Computed values

| Crystal | Space group | Case | Method | Remark | Result | expt. |
|---|---|---|---|---|---|---|
| AgCuMn2As2 | P-4m2 | - | SevenNet-l3i5 (machine-learned potential) | - | formation enthalpy 0.0 eV/atom | - |
| C | - | sheet, +0.75% uniaxial strain in its plane, at right angles to a shortest lattice vector | LDA | - | ΔE vs. the undeformed cell 1.121 meV per atom; uniaxial stress (tension positive) 2.629 N/m | - |
| K3Na3Cu6As4 | Cm | - | PET-OMat-S (machine-learned potential) | - | V/N 23 Å^3/atom | - |
| Na2TiMoO6 | R3 | - | PBEsol | - | formation enthalpy -2.4 eV/atom | - |
| B2 NiMn | - | - | PBE | - | V/N 12 Å^3/atom | volume = 13.23 Å³/atom (diffraction) |
| Mg2PbSi | P63/mmc | - | revPBE | - | V/N 26 Å^3/atom | - |
| CoNiSi2 | Pmm2 | -1% uniaxial strain parallel to [001] | PBEsol | - | total magnetic moment per atom 0.1 μ_B/atom | - |
| MnGaSe2I | P2/m | on the lattice of MnGaSe2Br | PBEsol | - | average nearest-neighbor distance 2.540 Å; average nearest-neighbor distance at the 4-coordinate I site 2.744 Å | - |
| Rb4Pd3Ni3S8 | C2 | +2% biaxial strain in the (001) plane, other dimensions held | SevenNet-0 (machine-learned potential) | - | ΔE vs. the undeformed cell 2.603 meV per atom; mean in-plane stress (negative in compression) 0.830 GPa | - |
| TiSiC2 | P63mc | - | PBEsol | without LO-TO splitting | highest-frequency Γ mode without LO–TO splitting 791 cm-1 | - |
| orthorhombic SrCuO2 | - | -1% (001) biaxial strain | PBE | - | V/N 15 Å^3/atom | - |
| B4 MgO | - | - | rigid-ion Morse (force field) | - | E − E(P42/mnm) -31.03 meV per atom | - |